Relaxed structures from a DFT study of Er on Ge's site in GeSe2 (I-42d)

They can include metastable forms and reference structures, such as a clean host or a free molecule. Learned potentials proposed many of the starting structures, and made any amorphous part.

A periodic cell (ErGe15Se32, charge -1), relaxed in r2SCAN+rVV10:
48
Lattice="-11.5864 0 0 0 -11.5864 0 -5.7932 -5.7932 9.6418" pbc="T T T"
Er -11.582 -11.578 0.013
Ge -5.785 -11.578 0.027
Se -7.226 -7.258 1.187
Se -1.378 -7.239 1.236
Se -10.228 -4.374 1.229
Se -4.354 -4.329 1.175
Se -1.689 -1.685 1.224
Se -7.207 -1.447 1.245
Se -4.372 -10.153 1.285
Se -9.907 -9.885 1.251
Ge -11.419 -8.611 2.429
Ge -11.776 -2.978 2.4
Ge -5.79 -2.921 2.434
Ge -5.793 -8.663 2.452
Se -10.253 -13.066 3.468
Se -12.92 -10.113 3.526
Se -4.279 -7.236 3.584
Se -7.294 -4.35 3.573
Se -4.408 -13.109 3.747
Se -13.084 -4.449 3.731
Se -7.183 -10.063 3.757
Se -10.11 -7.136 3.752
Ge -14.401 -8.713 4.744
Ge -8.765 -2.862 4.71
Ge -8.664 -8.607 4.902
Ge -14.518 -2.979 4.896
Se -7.325 -12.969 5.872
Se -4.27 -10.183 5.904
Se -12.936 -7.268 5.903
Se -10.221 -4.281 5.899
Se -13.047 -13.089 6.044
Se -10.137 -10.08 6.056
Se -7.272 -7.133 6.132
Se -4.31 -4.457 6.144
Ge -14.466 -11.59 7.203
Ge -8.724 -11.599 7.196
Ge -14.398 -5.957 7.239
Ge -8.754 -5.607 7.223
Se -13.008 -15.988 8.402
Se -7.458 -15.691 8.39
Se -15.944 -13.027 8.364
Se -10.13 -13.044 8.449
Se -13.048 -10.153 8.448
Se -7.241 -10.177 8.369
Se -15.666 -7.46 8.436
Se -10.14 -7.158 8.397
Ge -11.583 -11.592 9.633
Ge -5.801 -11.603 9.596

A periodic cell (ErGe15Se32, charge +1), relaxed in r2SCAN+rVV10:
48
Lattice="-11.5864 0 0 0 -11.5864 0 -5.7932 -5.7932 9.6418" pbc="T T T"
Ge -11.598 -5.793 0.061
Ge -5.764 -11.576 0.182
Ge -5.791 -5.802 0.161
Se -10.715 -10.775 0.92
Se -0.927 -0.786 0.883
Se -1.458 -7.279 1.243
Se -10.163 -4.288 1.219
Se -7.228 -7.273 1.349
Se -4.322 -10.154 1.403
Se -4.346 -4.347 1.351
Se -7.22 -1.423 1.375
Ge -11.514 -2.616 2.244
Ge -11.701 -8.94 2.286
Ge -5.782 -2.876 2.543
Ge -5.793 -8.723 2.564
Se -10.06 -7.557 3.323
Se -13.103 -4.019 3.336
Se -10.087 -12.902 3.601
Se -13.067 -10.256 3.677
Se -7.25 -4.29 3.743
Se -4.434 -12.944 3.786
Se -7.157 -10.236 3.804
Se -4.34 -7.297 3.775
Ge -8.82 -14.463 4.832
Ge -14.408 -14.289 4.819
Ge -8.768 -8.875 4.816
Ge -14.38 -8.713 4.902
Se -12.729 -7.211 5.731
Se -10.436 -4.377 5.698
Se -7.545 -7.066 5.986
Se -4.011 -4.513 6
Se -7.393 -13.015 6.055
Se -4.235 -10.19 6.1
Se -12.953 -13.062 6.19
Se -10.227 -10.11 6.176
Ge -14.047 -5.947 7.219
Ge -9.08 -5.605 7.199
Ge -8.767 -11.582 7.343
Ge -14.424 -11.603 7.372
Er -5.785 -5.792 7.782
Se -7.786 -15.706 8.405
Se -15.342 -7.433 8.417
Se -12.927 -15.929 8.548
Se -15.933 -13.046 8.526
Se -7.251 -10.145 8.497
Se -10.186 -7.215 8.539
Se -10.141 -13.035 8.594
Se -13.023 -10.153 8.605

A periodic cell (ErGe15Se32, atomic moments summing to 0.7 μB), relaxed in r2SCAN+rVV10 with forces of up to 0.14 eV/Å left:
48
Lattice="-11.5864 0 0 0 -11.5864 0 -5.7932 -5.7932 9.6418" pbc="T T T"
Er -11.63 -11.56 0.536
Se -7.236 -7.26 1.064
Se -4.362 -4.363 1.084
Se -4.379 -10.17 1.228
Se -1.377 -7.196 1.247
Se -10.207 -4.363 1.226
Se -7.225 -1.462 1.178
Se -9.831 -9.704 1.283
Se -1.809 -1.944 1.271
Ge -5.799 -8.635 2.349
Ge -5.79 -2.941 2.335
Ge -11.38 -8.486 2.484
Ge -11.789 -3.125 2.496
Se -10.344 -13.095 3.502
Se -12.834 -10.082 3.535
Se -4.259 -7.241 3.487
Se -7.276 -4.338 3.531
Se -4.293 -13.176 3.612
Se -7.211 -9.982 3.688
Se -10.145 -7.022 3.87
Se -13.059 -4.596 3.854
Ge -2.883 -8.742 4.71
Ge -8.706 -2.836 4.702
Ge -8.636 -8.516 4.912
Ge -14.522 -3.075 4.92
Se -7.24 -12.944 5.82
Se -4.346 -10.224 5.83
Se -13.077 -13.107 6.003
Se -10.092 -10.059 6.006
Se -13.098 -7.303 6.005
Se -10.096 -4.237 5.993
Se -7.177 -7.136 6.158
Se -4.434 -4.413 6.163
Ge -14.51 -11.607 7.144
Ge -8.662 -11.556 7.139
Ge -14.577 -5.943 7.3
Ge -8.621 -5.605 7.289
Se -15.972 -13.04 8.336
Se -7.176 -10.146 8.334
Se -13.049 -16.021 8.353
Se -10.076 -13.018 8.359
Se -13.081 -10.157 8.358
Se -10.094 -7.148 8.369
Se -7.287 -15.768 8.531
Se -15.866 -7.359 8.607
Ge -11.592 -11.596 9.519
Ge -5.778 -11.597 9.591
Ge -11.59 -5.799 9.609

A periodic cell (ErGe15Se32, atomic moments summing to 0.6 μB), relaxed in r2SCAN+rVV10 with forces of up to 0.16 eV/Å left:
48
Lattice="-11.5864 0 0 0 -11.5864 0 -5.7932 -5.7932 9.6418" pbc="T T T"
Ge -5.796 -11.594 0.075
Ge -5.827 -5.812 0.077
Se -1.224 -1.1 0.85
Se -1.363 -7.294 1.22
Se -10.202 -4.29 1.178
Se -7.254 -1.463 1.244
Se -4.38 -10.174 1.327
Se -7.252 -7.288 1.271
Se -4.386 -4.365 1.278
Se -9.97 -10.19 1.442
Ge -11.667 -2.661 2.172
Ge -11.456 -8.699 2.433
Ge -5.803 -8.702 2.511
Ge -5.823 -2.897 2.469
Se -13.086 -4.154 3.413
Se -10.15 -12.952 3.496
Se -12.958 -10.194 3.532
Se -4.269 -7.288 3.632
Se -10.044 -7.225 3.637
Se -4.429 -13.005 3.701
Se -7.284 -4.321 3.665
Se -7.153 -10.129 3.834
Ge -8.851 -2.888 4.746
Ge -2.896 -14.425 4.798
Ge -14.376 -8.769 4.765
Ge -8.669 -8.667 4.916
Se -12.786 -7.285 5.733
Se -10.349 -4.38 5.804
Se -7.408 -13.025 5.97
Se -4.232 -10.215 5.982
Se -4.158 -4.544 5.997
Se -12.999 -13.097 6.07
Se -10.178 -10.077 6.102
Se -7.324 -7.123 6.128
Ge -14.189 -6.032 7.116
Ge -8.875 -5.641 7.179
Ge -14.431 -11.636 7.258
Ge -8.773 -11.584 7.273
Se -15.614 -7.403 8.291
Se -12.992 -16.003 8.397
Se -7.747 -15.628 8.416
Se -15.958 -13.051 8.435
Se -7.26 -10.151 8.428
Se -10.161 -13.037 8.524
Se -13.07 -10.173 8.517
Se -10.112 -7.192 8.502
Er -5.325 -16.708 8.784
Ge -5.807 -11.57 9.64

A periodic cell (ErGe15Se32, charge -1), relaxed in r2SCAN+rVV10 with forces of up to 0.17 eV/Å left:
48
Lattice="-11.5864 0 0 0 -11.5864 0 -5.7932 -5.7932 9.6418" pbc="T T T"
Ge -5.77 -11.604 0.032
Er -11.54 -11.621 0.181
Se -4.338 -4.351 1.118
Se -7.218 -7.28 1.155
Se -1.378 -7.25 1.24
Se -10.224 -4.401 1.198
Se -1.727 -1.771 1.227
Se -7.208 -1.483 1.221
Se -4.35 -10.179 1.281
Se -9.857 -9.811 1.26
Ge -5.775 -8.672 2.424
Ge -11.397 -8.581 2.448
Ge -11.795 -3.056 2.395
Ge -5.786 -2.971 2.391
Se -10.289 -13.119 3.456
Se -12.881 -10.118 3.522
Se -4.249 -7.253 3.548
Se -7.313 -4.388 3.52
Se -4.414 -13.183 3.734
Se -7.17 -10.049 3.749
Se -10.117 -7.116 3.81
Se -13.074 -4.521 3.755
Ge -14.395 -8.732 4.734
Ge -8.745 -2.889 4.689
Ge -8.648 -8.599 4.917
Ge -14.517 -3.04 4.895
Se -7.296 -12.987 5.825
Se -4.278 -10.204 5.874
Se -12.954 -7.291 5.936
Se -13.045 -13.12 6.008
Se -10.129 -10.101 6.028
Se -10.172 -4.279 5.951
Se -7.224 -7.167 6.152
Se -4.336 -4.473 6.157
Ge -14.472 -11.628 7.165
Ge -8.714 -11.632 7.151
Ge -8.683 -5.622 7.246
Ge -14.429 -5.972 7.256
Se -15.952 -13.061 8.33
Se -7.242 -10.226 8.347
Se -13.004 -16.025 8.407
Se -7.363 -15.753 8.444
Se -10.134 -13.071 8.397
Se -13.063 -10.19 8.419
Se -10.113 -7.158 8.386
Se -15.692 -7.48 8.461
Ge -11.576 -11.619 9.593
Ge -5.796 -11.641 9.578

A periodic cell (ErGe15Se32, charge -1), relaxed in r2SCAN+rVV10 with forces of up to 0.11 eV/Å left:
48
Lattice="-11.5864 0 0 0 -11.5864 0 -5.7932 -5.7932 9.6418" pbc="T T T"
Ge -5.764 -11.578 0.041
Er -11.555 -11.608 0.206
Se -7.223 -7.276 1.171
Se -1.399 -7.233 1.228
Se -10.209 -4.402 1.228
Se -4.341 -4.34 1.159
Se -7.209 -1.445 1.242
Se -4.327 -10.144 1.267
Se -9.887 -9.823 1.284
Se -1.692 -1.76 1.274
Ge -5.776 -8.67 2.431
Ge -11.416 -8.555 2.447
Ge -11.773 -3.056 2.432
Ge -5.787 -2.933 2.408
Se -10.267 -13.117 3.492
Se -12.908 -10.072 3.541
Se -4.29 -7.24 3.596
Se -7.287 -4.352 3.568
Se -4.399 -13.149 3.737
Se -7.181 -10.046 3.741
Se -10.111 -7.097 3.79
Se -13.062 -4.499 3.798
Ge -8.736 -2.873 4.74
Ge -14.42 -8.71 4.773
Ge -8.658 -8.591 4.899
Ge -14.517 -3.011 4.908
Se -7.288 -12.985 5.886
Se -4.294 -10.2 5.897
Se -13.051 -13.092 6.031
Se -10.127 -10.097 6.022
Se -12.951 -7.306 5.975
Se -10.168 -4.285 5.971
Se -7.234 -7.165 6.135
Se -4.321 -4.467 6.151
Ge -14.482 -11.605 7.19
Ge -8.703 -11.594 7.176
Ge -14.425 -5.962 7.272
Ge -8.678 -5.626 7.259
Se -13.014 -16.002 8.427
Se -15.952 -13.036 8.366
Se -10.106 -13.032 8.44
Se -13.046 -10.18 8.434
Se -7.226 -10.171 8.351
Se -10.112 -7.153 8.416
Se -7.349 -15.767 8.45
Se -15.746 -7.432 8.452
Ge -11.578 -11.605 9.629
Ge -5.809 -11.606 9.595

A periodic cell (ErGe15Se32, atomic moments summing to 0.7 μB), relaxed in r2SCAN+rVV10 with forces of up to 0.15 eV/Å left:
48
Lattice="-11.5864 0 0 0 -11.5864 0 -5.7932 -5.7932 9.6418" pbc="T T T"
Ge -5.784 -11.584 0.031
Er -11.591 -11.562 0.087
Se -7.237 -7.271 1.16
Se -1.378 -7.269 1.228
Se -10.225 -4.38 1.238
Se -4.361 -4.339 1.161
Se -1.725 -1.753 1.211
Se -7.226 -1.441 1.239
Se -4.355 -10.166 1.286
Se -9.869 -9.852 1.258
Ge -5.783 -8.65 2.427
Ge -11.776 -3.007 2.422
Ge -5.805 -2.926 2.412
Ge -11.395 -8.597 2.451
Se -10.276 -13.059 3.469
Se -12.881 -10.131 3.53
Se -4.252 -7.237 3.558
Se -7.301 -4.345 3.572
Se -4.384 -13.123 3.71
Se -7.181 -10.039 3.746
Se -13.093 -4.481 3.742
Se -10.103 -7.105 3.769
Ge -14.395 -8.725 4.733
Ge -8.768 -2.852 4.71
Ge -8.646 -8.573 4.919
Ge -14.534 -3.005 4.908
Se -7.312 -12.963 5.865
Se -4.288 -10.171 5.896
Se -12.941 -7.28 5.918
Se -10.227 -4.271 5.913
Se -13.057 -13.111 6.047
Se -10.128 -10.063 6.043
Se -7.24 -7.104 6.15
Se -4.349 -4.473 6.151
Ge -14.481 -11.593 7.186
Ge -8.717 -11.581 7.188
Ge -14.414 -5.958 7.241
Ge -8.752 -5.599 7.233
Se -15.965 -13.028 8.349
Se -13 -15.998 8.389
Se -7.452 -15.665 8.409
Se -10.115 -13.036 8.436
Se -13.06 -10.157 8.429
Se -7.231 -10.161 8.373
Se -10.126 -7.159 8.401
Se -15.684 -7.446 8.467
Ge -11.597 -11.596 9.614
Ge -5.804 -11.601 9.603

A periodic cell (ErGe31Se64, charge -1), relaxed in r2SCAN+rVV10:
96
Lattice="0 -11.5864 -9.6418 -11.5864 0 -9.6418 11.5864 0 -9.6418" pbc="T T T"
Er 0 -11.578 -28.897
Se -1.358 -10.089 -25.385
Ge -2.86 -8.73 -24.15
Se -4.313 -10.155 -22.933
Se 1.477 -10.107 -22.911
Se -1.458 -7.265 -22.922
Ge 2.892 -11.567 -21.705
Se -7.191 -10.186 -20.554
Se -1.45 -10.155 -20.502
Se 4.319 -10.138 -20.466
Se -4.365 -7.235 -20.525
Se 1.455 -7.226 -20.517
Se -1.446 -4.38 -20.533
Ge -5.774 -11.576 -19.279
Ge 0.001 -11.584 -19.289
Ge 5.777 -11.583 -19.279
Ge -0.005 -5.809 -19.303
Ge 5.795 -5.789 -19.263
Se -4.338 -4.322 -18.156
Se -4.354 -10.119 -18.066
Se 1.432 -10.134 -18.081
Se 7.211 -10.143 -18.055
Se -7.253 -7.252 -18.148
Se -1.451 -7.265 -18.118
Se 4.347 -7.227 -18.055
Se -9.943 -9.857 -18.032
Se 1.386 -4.394 -18.028
Se -1.644 -1.716 -18.038
Ge -5.808 -8.654 -16.897
Ge -0.018 -8.691 -16.88
Ge 5.773 -8.694 -16.86
Ge -5.779 -2.922 -16.899
Ge -11.446 -8.582 -16.843
Ge -0.143 -2.996 -16.85
Se -1.475 -10.104 -15.67
Se 4.323 -10.127 -15.658
Se 1.43 -7.272 -15.652
Se 7.25 -7.277 -15.666
Se -4.343 -7.192 -15.749
Se -7.246 -4.38 -15.748
Se 4.332 -4.302 -15.674
Se 1.355 -1.491 -15.748
Se -7.224 -10.06 -15.628
Se -4.365 -1.516 -15.628
Se -10.159 -7.12 -15.486
Se -1.436 -4.458 -15.497
Ge -2.964 -8.663 -14.503
Ge -8.621 -2.911 -14.496
Ge 2.858 -2.85 -14.513
Ge 2.859 -8.721 -14.433
Ge -8.667 -8.614 -14.429
Ge -2.921 -2.962 -14.432
Se -4.452 -10.148 -13.43
Se -7.133 -1.422 -13.428
Se -1.517 -7.223 -13.302
Se 4.31 -7.242 -13.277
Se -10.069 -4.35 -13.294
Se 1.452 -4.314 -13.286
Se 7.273 -4.333 -13.275
Se -1.477 -1.47 -13.273
Se 4.311 -1.424 -13.298
Se 1.492 -10.209 -13.196
Se -7.196 -7.238 -13.182
Se -4.39 -4.338 -13.183
Ge -2.984 -11.447 -12.086
Ge 2.887 -5.766 -12.086
Ge 8.688 -5.815 -12.084
Ge -8.6 -0.125 -12.083
Ge -2.893 -0.016 -12.062
Ge -8.66 -5.773 -12.035
Ge -2.927 -5.805 -12.037
Se -1.696 -9.954 -10.896
Se 1.435 -7.2 -10.892
Se -1.461 -4.352 -10.87
Se 4.35 -4.342 -10.883
Se -9.888 -1.616 -10.893
Se 1.447 -1.427 -10.864
Se 7.192 -1.384 -10.916
Se -4.328 -7.245 -10.784
Se -7.26 -4.334 -10.779
Se -4.322 -1.441 -10.821
Ge 0.001 -5.768 -9.657
Ge 5.787 -5.787 -9.671
Se 1.449 -4.313 -8.473
Se -1.389 -7.183 -8.38
Se -4.345 -4.35 -8.414
Se 4.355 -1.452 -8.423
Se -7.208 -1.43 -8.412
Se -1.431 -1.443 -8.432
Ge -5.772 -2.884 -7.218
Ge 0.018 -2.888 -7.232
Se -1.433 -4.305 -6.006
Se 1.473 -1.473 -6.021
Se -4.325 -1.449 -6.014
Ge -2.86 -2.854 -4.787
Se -1.491 -1.363 -3.557

A periodic cell (ErGe31Se64, charge +1), relaxed in r2SCAN+rVV10:
96
Lattice="0 -11.5864 -9.6418 -11.5864 0 -9.6418 11.5864 0 -9.6418" pbc="T T T"
Se -1.611 -10.154 -25.182
Ge 2.849 -8.746 -24.169
Ge -2.975 -8.638 -23.985
Se 1.424 -10.138 -22.886
Se -4.363 -10.14 -22.789
Se -1.451 -7.217 -22.849
Ge 2.876 -11.562 -21.654
Ge -2.834 -5.753 -21.602
Se -7.188 -10.287 -20.469
Se 4.286 -10.076 -20.465
Se -4.301 -7.21 -20.465
Se 1.494 -7.213 -20.498
Se -1.338 -4.293 -20.465
Se -1.46 -10.152 -20.435
Ge 0.119 -5.732 -19.269
Ge -0.003 -11.581 -19.234
Ge 5.722 -11.487 -19.228
Se -7.263 -7.288 -18.201
Se -4.326 -4.289 -18.203
Se -10.703 -10.769 -18.119
Se -4.341 -10.172 -18.052
Se 4.322 -7.179 -18.052
Se -1.367 -7.143 -18.072
Se 1.549 -4.256 -18.068
Se -0.882 -0.814 -18.119
Se 1.443 -10.125 -18.038
Se 7.151 -10.048 -17.993
Ge -5.864 -8.733 -16.952
Ge 11.41 -8.857 -16.888
Ge -0.002 -8.664 -16.867
Ge 0.176 -2.724 -16.886
Ge 5.721 -8.611 -16.786
Ge 5.861 -2.972 -16.787
Se -10.202 -7.416 -15.855
Se -1.388 -4.171 -15.863
Se -7.389 -10.184 -15.839
Se -4.441 -7.212 -15.831
Se -7.152 -4.37 -15.836
Se -4.203 -1.397 -15.835
Se -1.498 -10.061 -15.697
Se 4.279 -10.084 -15.607
Se 1.373 -7.245 -15.536
Se 7.163 -7.195 -15.537
Se 4.417 -4.388 -15.541
Se 1.605 -1.428 -15.532
Ge -3.001 -8.598 -14.571
Ge -8.585 -2.978 -14.574
Ge -2.849 -2.838 -14.531
Ge 2.848 -8.667 -14.38
Ge 8.734 -2.912 -14.38
Ge 2.973 -2.947 -14.342
Se -4.584 -10.044 -13.558
Se -7.005 -1.529 -13.563
Se -7.252 -7.305 -13.371
Se -1.552 -7.12 -13.421
Se -10.034 -4.457 -13.424
Se -4.334 -4.271 -13.364
Se 1.605 -10.457 -13.243
Se 1.446 -4.364 -13.202
Se -1.429 -1.445 -13.244
Se 4.281 -7.327 -13.09
Se 7.302 -4.253 -13.09
Se 4.36 -1.443 -13.146
Ge -3.213 -11.271 -12.092
Ge -8.625 -5.832 -12.116
Ge -2.964 -5.75 -12.111
Ge -8.377 -0.308 -12.093
Ge 2.828 -5.832 -11.956
Ge -2.881 -0.021 -12.012
Se -4.381 -7.222 -10.905
Se -7.211 -4.361 -10.902
Se -1.968 -9.792 -10.832
Se 1.334 -7.293 -10.818
Se -1.499 -4.368 -10.849
Se 4.294 -4.371 -10.82
Se -9.619 -1.792 -10.835
Se -4.295 -1.509 -10.828
Se 1.451 -1.427 -10.793
Se 7.181 -1.292 -10.83
Ge -5.794 -5.791 -9.658
Ge 5.793 -5.789 -9.653
Ge -0.121 -5.852 -9.624
Ge -5.725 -0.092 -9.589
Se -1.554 -7.323 -8.42
Se -4.325 -4.399 -8.414
Se 1.361 -4.435 -8.431
Se -1.446 -1.452 -8.393
Se 4.336 -1.405 -8.406
Se -7.153 -1.528 -8.348
Ge 5.86 -2.847 -7.31
Ge -0.003 -2.917 -7.223
Se 1.489 -1.519 -6.051
Se -4.287 -1.496 -5.963
Se -1.383 -4.336 -5.897
Se -1.61 -1.121 -3.602
Er -0.001 0 -1.526

A periodic cell (ErGe31Se64, atomic moments summing to 0.7 μB), relaxed in r2SCAN+rVV10:
96
Lattice="0 -11.5864 -9.6418 -11.5864 0 -9.6418 11.5864 0 -9.6418" pbc="T T T"
Er -0.013 -11.569 -28.499
Se -1.249 -10.064 -25.377
Ge -2.856 -8.754 -24.159
Se -4.31 -10.188 -22.962
Se 1.502 -10.073 -22.892
Se -1.459 -7.286 -22.929
Ge 2.909 -11.544 -21.686
Ge 2.922 -5.744 -21.619
Se -1.449 -10.152 -20.515
Se -7.201 -10.139 -20.525
Se -4.368 -7.236 -20.539
Se 1.456 -7.228 -20.491
Se -1.445 -4.403 -20.539
Se 4.34 -10.132 -20.434
Ge 0.003 -11.574 -19.29
Ge -5.782 -11.543 -19.264
Ge -0.031 -5.837 -19.283
Ge 5.792 -5.779 -19.195
Se -4.345 -10.096 -18.06
Se 1.428 -10.123 -18.078
Se -1.479 -7.287 -18.1
Se -7.242 -7.219 -18.13
Se -4.339 -4.338 -18.134
Se 7.204 -10.171 -18.013
Se -9.836 -9.725 -17.982
Se 4.34 -7.227 -18.001
Se 1.356 -4.41 -18.006
Se -1.749 -1.854 -17.98
Ge -0.031 -8.702 -16.863
Ge -5.786 -8.627 -16.893
Ge -5.796 -2.936 -16.891
Ge 5.758 -8.713 -16.826
Ge -11.383 -8.477 -16.784
Ge -0.193 -3.094 -16.783
Se 7.266 -7.296 -15.668
Se -4.343 -7.196 -15.683
Se -7.243 -4.36 -15.68
Se 4.315 -4.27 -15.674
Se 1.255 -1.506 -15.729
Se -1.484 -10.117 -15.648
Se 4.308 -10.143 -15.617
Se -7.229 -10.024 -15.621
Se 1.412 -7.273 -15.641
Se -4.353 -1.544 -15.612
Se -10.101 -7.03 -15.419
Se -1.478 -4.538 -15.414
Ge -2.951 -8.681 -14.453
Ge 2.859 -2.814 -14.511
Ge 2.838 -8.72 -14.413
Ge -8.637 -8.561 -14.372
Ge -2.94 -3.004 -14.366
Ge -8.634 -2.874 -14.448
Se -4.406 -10.159 -13.326
Se 4.308 -7.233 -13.286
Se 1.454 -4.273 -13.277
Se 7.273 -4.328 -13.292
Se -7.184 -1.396 -13.312
Se 4.316 -1.377 -13.322
Se 1.446 -10.166 -13.158
Se -1.511 -7.275 -13.199
Se -10.076 -4.282 -13.202
Se -1.492 -1.492 -13.245
Se -7.169 -7.188 -13.123
Se -4.414 -4.367 -13.115
Ge 8.682 -5.82 -12.107
Ge 2.899 -5.742 -12.099
Ge -2.925 -11.493 -12.013
Ge -2.927 -5.82 -11.969
Ge -8.67 -0.062 -12.004
Ge -2.903 -0.023 -12.043
Se 1.441 -7.159 -10.887
Se 4.36 -4.325 -10.888
Se 1.452 -1.411 -10.872
Se 7.201 -1.42 -10.891
Se -1.623 -10.048 -10.75
Se -1.46 -4.34 -10.836
Se -4.339 -1.431 -10.79
Se -4.325 -7.246 -10.697
Se -7.269 -4.319 -10.7
Se -9.978 -1.501 -10.74
Ge 5.794 -5.779 -9.684
Ge 0.034 -5.721 -9.628
Ge 5.785 -0.019 -9.623
Se 1.486 -4.269 -8.454
Se -1.349 -7.153 -8.353
Se -4.343 -4.332 -8.361
Se 4.349 -1.461 -8.41
Se -7.207 -1.383 -8.368
Se -1.425 -1.431 -8.431
Ge -5.764 -2.851 -7.187
Ge 0.034 -2.856 -7.218
Se -1.415 -4.282 -6.001
Se -4.317 -1.421 -5.977
Se 1.485 -1.44 -6.002
Ge -2.843 -2.838 -4.773
Se -1.45 -1.387 -3.524

A periodic cell (ErGe15Se32, charge +1), relaxed in r2SCAN+rVV10:
48
Lattice="-11.5864 0 0 0 -11.5864 0 -5.7932 -5.7932 9.6418" pbc="T T T"
Er -1.565 -10.884 1.044
Se -1.623 -1.95 0.967
Se -10.172 -4.411 1.102
Se -4.297 -4.377 1.067
Se -7.172 -7.286 1.167
Se -1.372 -7.303 1.189
Se -7.212 -1.486 1.161
Se -10.247 -10.761 1.282
Se -4.387 -10.181 1.321
Ge -11.314 -8.526 2.337
Ge -11.689 -3.044 2.329
Ge -5.74 -2.957 2.319
Ge -5.754 -8.586 2.51
Se -10.225 -13.172 3.511
Se -7.216 -4.41 3.467
Se -4.347 -13.127 3.607
Se -4.224 -7.171 3.62
Se -9.946 -7.122 3.633
Se -7.174 -10.071 3.675
Se -12.738 -9.942 3.74
Se -13.002 -4.514 3.674
Ge -8.707 -2.991 4.65
Ge -2.872 -2.998 4.749
Ge -14.47 -8.614 4.929
Ge -8.589 -8.639 4.929
Se -7.303 -13.022 5.753
Se -10.148 -4.508 5.764
Se -13.035 -13.073 5.919
Se -4.299 -10.178 5.992
Se -10.103 -10.089 6.042
Se -7.15 -7.212 6.133
Se -4.333 -4.322 6.053
Se -13.12 -7.273 6.328
Ge -8.703 -11.695 7.105
Ge -14.458 -11.684 7.196
Ge -8.629 -5.655 7.18
Ge -14.481 -5.598 7.41
Se -7.316 -15.66 8.208
Se -7.203 -10.267 8.25
Se -12.84 -15.809 8.418
Se -15.924 -13.15 8.363
Se -10.094 -13.129 8.38
Se -13.035 -10.229 8.407
Se -10.01 -7.142 8.456
Se -16.1 -6.403 9.012
Ge -5.764 -11.651 9.501
Ge -11.529 -11.647 9.559
Ge -11.575 -5.82 9.62

A periodic cell (ErGe15Se32, charge +1), relaxed in r2SCAN+rVV10:
48
Lattice="-11.5864 0 0 0 -11.5864 0 -5.7932 -5.7932 9.6418" pbc="T T T"
Er -11.755 -11.642 0.705
Se -4.394 -4.445 1.024
Se -4.386 -10.029 1.054
Se -7.313 -7.251 1.054
Se -9.977 -9.756 1.219
Se -10.199 -4.287 1.247
Se -7.141 -1.347 1.218
Se -1.421 -7.105 1.266
Se -2.019 -2.23 1.456
Ge -5.684 -2.874 2.212
Ge -5.86 -8.645 2.295
Ge -11.444 -8.475 2.452
Ge -11.725 -3.278 2.718
Se -3.636 -13.219 3.204
Se -10.374 -13.084 3.543
Se -12.873 -10.08 3.525
Se -4.34 -7.261 3.479
Se -7.266 -10.019 3.604
Se -7.067 -4.162 3.612
Se -10.17 -7.021 3.813
Se -12.941 -4.759 4.089
Ge -3.019 -8.817 4.669
Ge -8.621 -14.326 4.762
Ge -8.63 -8.506 4.824
Ge -14.313 -3.152 5.082
Se -4.429 -10.444 5.671
Se -7.211 -12.848 5.911
Se -10.07 -10.001 6
Se -13.278 -7.397 6.036
Se -7.157 -7.116 6.037
Se -9.994 -4.202 5.981
Se -12.985 -13.074 6.109
Se -4.45 -4.316 6.177
Ge -14.558 -11.622 7.14
Ge -8.644 -11.419 7.207
Ge -8.573 -5.644 7.263
Ge -14.7 -5.975 7.354
Se -13.145 -16.023 8.326
Se -10.146 -7.153 8.274
Se -15.997 -13.04 8.376
Se -10.054 -12.936 8.358
Se -13.17 -10.128 8.354
Se -7.081 -10.016 8.361
Se -7.236 -15.882 8.566
Se -15.977 -7.367 8.696
Ge -11.697 -11.609 9.477
Ge -11.57 -5.731 9.505
Ge -17.362 -11.566 9.615

A periodic cell (ErGe15Se32, charge +1), relaxed in HSE06:
48
Lattice="-11.5864 0 0 0 -11.5864 0 -5.7932 -5.7932 9.6418" pbc="T T T"
Ge -11.596 -5.796 0.049
Ge -5.762 -11.578 0.17
Ge -5.794 -5.804 0.163
Se -10.731 -10.787 0.943
Se -0.915 -0.787 0.908
Se -1.429 -7.304 1.216
Se -10.196 -4.271 1.203
Se -7.216 -7.282 1.344
Se -4.342 -10.157 1.401
Se -4.372 -4.338 1.354
Se -7.206 -1.412 1.373
Ge -11.693 -8.944 2.296
Ge -11.518 -2.612 2.26
Ge -5.789 -2.87 2.547
Ge -5.789 -8.721 2.564
Se -10.043 -7.582 3.318
Se -13.111 -4 3.334
Se -10.052 -12.917 3.573
Se -13.089 -10.244 3.651
Se -7.245 -4.287 3.741
Se -4.456 -12.969 3.827
Se -7.128 -10.209 3.849
Se -4.34 -7.297 3.763
Ge -8.811 -14.469 4.827
Ge -14.421 -14.306 4.833
Ge -8.753 -8.863 4.833
Ge -14.385 -8.707 4.886
Se -12.739 -7.233 5.728
Se -10.434 -4.347 5.705
Se -7.576 -7.012 5.954
Se -3.991 -4.562 5.971
Se -7.417 -13.021 6.065
Se -4.216 -10.184 6.09
Se -12.98 -13.082 6.207
Se -10.206 -10.09 6.193
Ge -14.034 -5.957 7.212
Ge -9.098 -5.588 7.201
Ge -8.775 -11.587 7.347
Ge -14.419 -11.591 7.367
Er -5.789 -5.796 7.799
Se -7.796 -15.726 8.431
Se -15.33 -7.417 8.429
Se -12.908 -15.945 8.523
Se -15.917 -13.021 8.52
Se -7.256 -10.169 8.492
Se -10.199 -7.205 8.516
Se -10.144 -13.025 8.602
Se -13.014 -10.162 8.601
